DFT results

Bi3SCl7 in P3m1 was studied in r²SCAN+rVV10, where its net magnetization equals 0.00 Bohr magnetons per atom.
TlReO4 in Pnma was studied in r2SCAN, where its high-frequency dielectric constant equals 3.32, its lowest optical phonon frequency ω_opt(Γ) equals -15 cm^-1 and its highest Γ-point phonon frequency including LO–TO splitting equals 995 cm^-1.
Within r²SCAN+D4, BiSI in P4/mmm, No. 123 is found to have a ρ of 6.31 g/cm^3 and an energy above the lowest-energy combination of other phases of 211 meV/atom. In experiments on BiSI (paraelectric phase I, Pnma), the density is 6.6 g/cm³.
Within PBEsol, with the gap widened to HSE06's, ZnAg2TeI2 in P3m1, No. 156 (carriers: electrons) is found to have an electronic part of the relative permittivity after widening the bandgap to that of HSE06 of 6.0 and a static permittivity εs (HSE06-corrected band gap) of 8.5.
NbFe2B4 in Immm was studied in r²SCAN, from the Fermi surface, where its mean intraband plasma frequency equals 3.13 eV.
Within r²SCAN, for the best-conducting or the mean polarisation, PdMg7Ca in P312, No. 149 is found to have an energy ħω_pl of the lowest plasma resonance (highest-conductivity or mean polarisation) of 10.78 eV.
In5P3S2Br2 in Imm2 was studied in r²SCAN+rVV10, averaged at 300 K, where its direction-averaged hole mass equals 0.41 m_0.
Within HSE06, ZnCuGeSi2As5 in Cm, No. 8 is found to have a net magnetization of 0.00 Bohr magnetons per atom.
CoTi2Li in Fm-3m, No. 225 was studied in r2SCAN, where its ρ equals 4.97 g/cm^3, its energy above the lowest-energy combination of other phases equals 214 meV/atom, its E_coh per atom equals 3.91 eV per atom and its DOS at the Fermi level equals 0.57 per eV per atom.
Within r²SCAN+rVV10, SnBaLi2Se4 in I-42m, No. 121 is found to have a calculated EP at the smallest direct gap of 0.00 eV and a calculated offset of the absorption edge above Eg of 0.76 eV.
RbNaTiO3 in C2/c was studied in r²SCAN+rVV10, where its ρ equals 3.86 g/cm^3, its energy above the lowest-energy combination of other phases equals -20 meV/atom and its E_coh per atom equals 5.28 eV per atom.
Within PBE, BaTeO3 in R3m is found to have a mh* along the heaviest direction of 0.30 m_0, a m*_DOS,h of 0.25 m_0, a splitting between the top two valence bands at the VBM of 2.16 eV and a minimum energy spacing between the highest and second-highest valence bands near the band edge of 2.07 eV.
AlHo2Si2 in Immm, No. 71 was studied in r2SCAN, where its V/N equals 19.9 Å^3/atom. In experiments on it, the volume is 19.78 Å³/atom (diffraction).
Within r2SCAN, NaMg4As3O12 in I-42d, No. 122 is found to have a high-frequency dielectric constant of 2.92, a lowest optical phonon frequency ω_opt(Γ) of 113 cm^-1, a highest Γ-point phonon frequency including LO–TO splitting of 909 cm^-1 and a mean wavenumber of the polar vibrational modes of 257 cm^-1.
Within r²SCAN+rVV10, In4CaI6 in P4/mnc, No. 128 is found to have a V/N of 37.0 Å^3/atom.
CuLi2As in F-43m, No. 216 was studied in r2SCAN, where its clamped-ion permittivity ε∞ computed with the r2SCAN functional equals 13.06.
SrAs in P-62m, No. 189 was studied in r²SCAN+rVV10 with independent particles and r²SCAN+rVV10's gap, where its electronic contribution to the relative permittivity at the independent-particle level equals 8.13 and its spread in the absorption edge across light polarizations equals 0.17 eV.
Within r2SCAN, Np2SrBaN6 in I222, No. 23 is found to have a maximum zone-center phonon frequency without the nonanalytic correction of 833 cm^-1.
InTeI in Pmmn, No. 59 was studied in derived from perturbation theory for the dielectric response (r²SCAN), where its refractive index for light polarised along the slowest principal axis equals 3.22 and its average Born effective charge of In equals 3.90 e.
Within HSE06, cubic Sn2K2O3 is found to have a calculated bandgap energy of 1.75 eV.
Within r2SCAN, LiSbS2 in Cc, No. 9 is found to have an electron effective mass in the lightest direction of 0.12 m_0, an effective electron mass mn* in the direction of largest mass of 2.18 m_0, an electron effective mass for density of states calculations of 2.29 m_0, an energy separation to the next conduction band at the CBM of 1.60 eV, a smallest vertical gap to the next band up among states near the conduction band edge of 0.31 eV and a minimum eigenvalue of the hole effective-mass tensor of 0.20 m_0.
MoAs2 in C2/m, No. 12 was studied in PBEsol, where its room-temperature resistivity equals 51.7 uOhm cm. In the lab, it shows a resistivity of 190 μΩ cm (monoclinic, single crystal, 300 K, four-point ac resistivity).
AuBi2GeSe5 in P2/m, No. 10 was studied in r²SCAN+rVV10, where its ρ equals 7.43 g/cm^3, its energy above the lowest-energy combination of other phases equals 86 meV/atom and its E_coh per atom equals 3.20 eV per atom.
RhBiS in Pca2_1, No. 29 was studied in r2SCAN, where its ρ equals 9.62 g/cm^3, its energy above the lowest-energy combination of other phases equals 26 meV/atom and its E_coh per atom equals 4.03 eV per atom. Experimentally, RhBiS (pyrite-type derivative, P213) has a density of 9.88 g/cm³ (298 K, X-ray density).